ordered Mg₀.₅Zn₀.₅S (I4̄2d, tetragonal), neutral V_{S}, 32-atom supercell
functional: DD-r2SCANH
theoretical largest spacing between adjacent energy levels near the Fermi level: 3.599 eV
theoretical HOMO-LUMO energy gap ΔE_HL: 3.599 eV

Y₂Sc₄O₉ (Cm, monoclinic), neutral Oᵢ, 30-atom supercell
functional: HSE06
theoretical largest spacing between adjacent energy levels near the Fermi level: 5.070 eV
theoretical HOMO-LUMO energy gap ΔE_HL: 5.070 eV

chalcopyrite CdSnAs₂ (I4̄2d, tetragonal), Zn_{Cd}, site fraction 1/8
functional: B1WC
remark: doubtful
theoretical largest spacing between adjacent energy levels near the Fermi level: 0.592 eV
theoretical HOMO-LUMO energy gap ΔE_HL: 0.592 eV
observed: undoped CdSnAs2 (chalcopyrite, I-42d): band gap = 0.26 eV (0 K)

ordered PbSnS₁.₇₅Se₀.₂₅ (Pm, monoclinic), Ga_{Sn} (site 1 of 4), site fraction 1/8
functional: HSE06
remark: doubtful: this method may have relaxed the cell to another structure than the given one
theoretical largest spacing between adjacent energy levels near the Fermi level: 0.268 eV

ordered GaP₀.₆₂₅As₀.₃₇₅ (P1, triclinic)
functional: r2SCAN
theoretical largest spacing between adjacent energy levels near the Fermi level: 1.636 eV
theoretical HOMO-LUMO energy gap ΔE_HL: 1.636 eV

Cs₂NbSeCl₅ (I4mm, tetragonal), S_{Se}, site fraction 1/4
functional: HSE06
theoretical largest spacing between adjacent energy levels near the Fermi level: 2.711 eV
theoretical HOMO-LUMO energy gap ΔE_HL: 2.711 eV

H2CuSe2O6 (P21/c), Li substituting for Cu, 1 in 4
functional: r2SCAN+rVV10
remark: not the ground state
theoretical largest spacing between adjacent energy levels near the Fermi level: 2.214 eV
theoretical HOMO-LUMO energy gap ΔE_HL: 0.000 eV

K₂NaBP₂ (C2/m, monoclinic)
functional: r2SCAN
theoretical largest spacing between adjacent energy levels near the Fermi level: 2.131 eV
theoretical HOMO-LUMO energy gap ΔE_HL: 2.131 eV

ScHf₂NbO₈ (I4̄, tetragonal)
functional: BEEF-vdW
theoretical largest spacing between adjacent energy levels near the Fermi level: 3.261 eV
theoretical HOMO-LUMO energy gap ΔE_HL: 3.261 eV

ordered In₀.₇₅Ga₀.₂₅P (Pm, monoclinic)
functional: RS-DDH
theoretical largest spacing between adjacent energy levels near the Fermi level: 1.304 eV
theoretical HOMO-LUMO energy gap ΔE_HL: 1.304 eV
observed: In0.75Ga0.25P (P63mc): band gap = 1.6 eV (nanostructure, 10 K, photoluminescence assigned to band-to-band emission)

α-NiMoO4 (C2/m), Re substituting for Mo (site 2 of 2), 1 in 4
functional: DD-PBE0
theoretical largest spacing between adjacent energy levels near the Fermi level: 2.196 eV
theoretical HOMO-LUMO energy gap ΔE_HL: 0.000 eV
total spin moment per cell: 7 μB
maximum local spin moment: 1.666 μB
observed: undoped NiMoO4 (C2/m): band gap = 2.2 eV

Ba₄PtO₆ (R3̄c, rhombohedral)
functional: GW (G0W0 from r2SCAN)
theoretical largest spacing between adjacent energy levels near the Fermi level: 3.020 eV
theoretical HOMO-LUMO energy gap ΔE_HL: 3.020 eV

CsMgTlF₄ (I4mm, tetragonal), neutral Tl_{Cs}, 35-atom supercell
functional: r2SCAN
theoretical largest spacing between adjacent energy levels near the Fermi level: 4.708 eV
theoretical HOMO-LUMO energy gap ΔE_HL: 4.708 eV

CuInAl₄O₈ (F4̄3m, cubic)
functional: HSE06
remark: doubtful
theoretical largest spacing between adjacent energy levels near the Fermi level: 1.630 eV

Ca3SiO (Imma)
functional: HSE06
theoretical largest spacing between adjacent energy levels near the Fermi level: 0.589 eV
theoretical HOMO-LUMO energy gap ΔE_HL: 0.589 eV
observed: band gap = 0.87 eV (powder, diffuse reflectance)

Ba₂CaSnTe₄ (P2/m, monoclinic)
functional: DD-r2SCANH
theoretical largest spacing between adjacent energy levels near the Fermi level: 2.377 eV
theoretical HOMO-LUMO energy gap ΔE_HL: 2.377 eV

Li₂MgRuO₄ (P2/m, monoclinic), neutral Liᵢ, 32-atom supercell
functional: vdW-DF-cx
theoretical largest spacing between adjacent energy levels near the Fermi level: 0.696 eV
theoretical HOMO-LUMO energy gap ΔE_HL: 0.000 eV

CuN₃C₃H₄Cl (P1̄, triclinic)
functional: r2SCAN0
theoretical largest spacing between adjacent energy levels near the Fermi level: 4.730 eV
theoretical HOMO-LUMO energy gap ΔE_HL: 4.730 eV

In7P4As3 (Cm)
functional: HSE06
theoretical largest spacing between adjacent energy levels near the Fermi level: 0.898 eV
theoretical HOMO-LUMO energy gap ΔE_HL: 0.898 eV

SrBi₂O₆ (P3̄1m, trigonal), Se_{O}, site fraction 1/18
functional: DD-r2SCANH
theoretical largest spacing between adjacent energy levels near the Fermi level: 2.298 eV
theoretical HOMO-LUMO energy gap ΔE_HL: 2.298 eV
observed: undoped SrBi2O6 (P-31m): optical gap = 1.93 eV (diffuse reflectance)

SnSb₄Se₇ (P2₁/m, monoclinic), neutral Heᵢ, 48-atom supercell
functional: HSE12
theoretical largest spacing between adjacent energy levels near the Fermi level: 0.852 eV
theoretical HOMO-LUMO energy gap ΔE_HL: 0.852 eV

PbBPO5 (P3121), neutral H interstitial, 24-atom cell
functional: HSE06
theoretical largest spacing between adjacent energy levels near the Fermi level: 5.397 eV
theoretical HOMO-LUMO energy gap ΔE_HL: 0.000 eV

Y₇AuO₁₂ (P1, triclinic), near pair
functional: PBE0
theoretical largest spacing between adjacent energy levels near the Fermi level: 4.123 eV
theoretical HOMO-LUMO energy gap ΔE_HL: 4.123 eV

ordered In₀.₆Al₀.₄As₀.₂Sb₀.₈ (C2, monoclinic), Si_{Sb} (site 3 of 4), site fraction 1/12
functional: HSE06
theoretical largest spacing between adjacent energy levels near the Fermi level: 0.774 eV
theoretical HOMO-LUMO energy gap ΔE_HL: 0.000 eV

Mg₂PbF₆ (P3̄1m, trigonal), neutral Mgᵢ, 27-atom supercell
functional: PBEsol
theoretical largest spacing between adjacent energy levels near the Fermi level: 3.669 eV
theoretical HOMO-LUMO energy gap ΔE_HL: 1.073 eV

wurtzite-stannite Cu₂ZnGeS₄
functional: vdW-DF-cx
theoretical largest spacing between adjacent energy levels near the Fermi level: 0.742 eV
theoretical HOMO-LUMO energy gap ΔE_HL: 0.742 eV
observed: band gap = 2.2 eV (orthorhombic)

In2Ga3PAs4 (Cm), Sn substituting for In (next to 3 As and 1 P), 1 in 6
functional: rSCAN
theoretical largest spacing between adjacent energy levels near the Fermi level: 0.417 eV
theoretical HOMO-LUMO energy gap ΔE_HL: 0.000 eV

ordered Mg₀.₁₂₅Cd₀.₃₇₅Zn₀.₅O (Pm, monoclinic), N_{O} (site 8 of 8), site fraction 1/16
functional: HSE06
theoretical largest spacing between adjacent energy levels near the Fermi level: 1.598 eV
theoretical HOMO-LUMO energy gap ΔE_HL: 1.598 eV
total spin moment per cell: 1 μB
maximum local spin moment: 0.650 μB

KTl (Cmce, orthorhombic), neutral Oᵢ, 24-atom supercell
functional: r2SCAN+D4
theoretical largest spacing between adjacent energy levels near the Fermi level: 0.326 eV
theoretical HOMO-LUMO energy gap ΔE_HL: 0.326 eV

ordered Cd₀.₆₂₅Zn₀.₃₇₅S (P3m1, trigonal), neutral V_{Zn} (site 2 of 3), 48-atom supercell
functional: r2SCAN
theoretical largest spacing between adjacent energy levels near the Fermi level: 1.591 eV
theoretical HOMO-LUMO energy gap ΔE_HL: 0.000 eV

PtSnS (Pca2₁, orthorhombic), neutral Xeᵢ, 24-atom supercell
functional: HSE06
theoretical largest spacing between adjacent energy levels near the Fermi level: 0.508 eV
theoretical HOMO-LUMO energy gap ΔE_HL: 0.000 eV

TlZnCl₃ (C2/m, monoclinic)
functional: B3PW91
theoretical largest spacing between adjacent energy levels near the Fermi level: 5.348 eV
theoretical HOMO-LUMO energy gap ΔE_HL: 5.348 eV